| compound | symmetry | system | theory | result | experiment |
|---|---|---|---|---|---|
| ordered CaTe$_{0.75}$Se$_{0.25}$ | Pm$\bar{3}$m, #221 | - | PBEsol | lattice constant a 6.206 Å; density 4.322 g/cm³; mean distance to the nearest neighbour 3.103 Å | - |
| hcp palladium | - | - | PBE | mean Fermi velocity 2.353 10⁵ m/s; shear modulus (Hill average) 34.57 GPa; Young's modulus (Hill average) 97.04 GPa; elastic constant C11 226.1 GPa; elastic constant C12 163.7 GPa; elastic constant C13 120.4 GPa | Pd (Fm-3m): shear modulus 44 GPa (ultrasonic pulse-echo overlap), Young's modulus 123 GPa (polycrystal, 293 K) |
| Nb$_2$CSi | R$\bar{3}$m, #166 | external pressure of 10 GPa | PBE | volume 13.6 Å³/atom | - |
| Ru$_3$AuAlB$_7$ | Pm, #6 | - | rSCAN | density of states within about 0.4 eV of the Fermi level 0.254 states/eV per atom | - |